LDA predicts that the (110) surface of B2 RuAl (Pm-3m) (10.5 Å film) has an average distance from each atom to its closest neighbor of 2.545 Å, a slab thickness d between the centres of the outermost atoms of 8.344 Å and a smallest interatomic separation of 2.534 Å.

HSE03 predicts that ordered NaO3I0.5Br0.5 (P21) has a computed band gap of 5.04 eV.

GGA-PBEsol predicts that V2NbTe6 (C2/m) has a unit-cell parameter a of 14.38 Å, a unit-cell parameter b of 3.538 Å and a unit-cell edge length c of 9.169 Å.

GGA-PBE gives calcite-type CdCO3 a unit-cell parameter a of 5.013 Å and a unit-cell edge length c of 16.63 Å. As measured, it has a = 4.912, c = 16.199 Å (otavite).

GGA-PBEsol gives AuCuO (Cmme) a unit-cell parameter a of 6.093 Å and a unit-cell edge length c of 4.236 Å.

MACE-MPA-0 (machine-learned potential) predicts that a neutral O monovacancy (4-fold site) in SrRuO3 (Cmcm) (30-atom supercell, elemental reference states) has a formation energy of 3.72 eV.

GGA-PBE gives LaVN2F2 (Imma) a computed band gap of 1.42 eV.

LDA gives neutral Al on the Ga site (4-fold site) in GaAlO3 (Cm) (30-atom supercell, elemental reference states) (remark: doubtful: it includes the strain energy of another functional's geometry) a formation energy of -2.83 eV.

r²SCAN+D3(BJ) gives O substituting for N (site 6 of 6) in In2Ga3AlN6 (P3m1) (1 in 24) (remark: doubtful: it includes the strain energy of another functional's geometry) an energy of substitution of -1.35 eV.

PBE0@PBE gives a two-dimensional crystal of AgP2BiSe6 (R-3) (2 ML) (remark: doubtful: the k-mesh, or the interpolation on it, may be too coarse) an IP of 6.42 eV.

GGA-PBEsol gives the (11-20) surface of Al2CS (P3m1) (3.4 Å film) an IP of 5.34 eV.

GGA-PBEsol predicts that the (11-20) ZrSiC2 surface (P3m1) (4.9 Å thick film) has an E_surf of 1.81 J m-2.

HSE06@PBE gives the (100) GeZrO4 surface (Cmmm) (13.1 Å thick film) an IP of 8.98 eV.

r²SCAN gives ordered Hf0.5Ti0.5Si2 (F222) a mean density of states in a window of roughly ±0.4 eV centred on E_F of 0.323 states/eV per atom.

optB88-vdW gives the (0001) dhcp Pd surface (P63/mmc) (6.8 Å thick film) a vacuum work function of 5.51 eV. When Pd (Fm-3m) is measured, the work function is 5.12 eV (given as minus the chemical potential of the bulk metal).

GGA-PBE gives Nb2VN3 (Pmn21) an enthalpy of formation of -1.13 eV per atom.

GGA-PBEsol predicts that ilmenite-type MnNiO3 (R-3) has a unit-cell parameter a of 4.839 Å and a unit-cell edge length c of 13.35 Å. Experiment gives it a = 4.905, c = 13.582 Å (ilmenite).

GGA-PBEsol predicts that a neutral O vacancy (site 2 of 2) in HfZrGe2O8 (I-4) (24-atom cell, from the pure elements) (remark: doubtful: it includes the strain energy of another functional's geometry) has a formation energy of 3.88 eV.

r²SCAN+D3(BJ) gives a two-dimensional crystal of red HgI2 (layer count 1) a conduction band minimum below the vacuum level of 4.19 eV.

LDA predicts that a two-dimensional crystal of ordered GeS0.25Se0.75 has an IP of 4.44 eV.

PET-OMat-S (machine-learned potential) predicts that InP (I-4m2) has a V/N of 26.5 Å^3/atom. In experiments on InP (F-43m), the volume is 25.41 Å³/atom (diffraction).

GGA-PBE predicts that the (11-20) CoFe surface (P-6m2) (7.5 Å thick film) has a mean density of states in a window of roughly ±0.2 eV centred on E_F of 0.954 states/eV per atom and a maximum spin magnetic moment on a single atom of 2.959 μ_B.

LDA gives a neutral Te monovacancy (next to 1 Bi and 2 Sb) in a sheet of BiSbTe3 (supercell of 20 atoms) an IP of 4.90 eV.

GGA-PBE predicts that Nb3Sb (Pm-3n) has a mean density of states in a window of roughly ±0.4 eV centred on E_F of 0.606 states/eV per atom.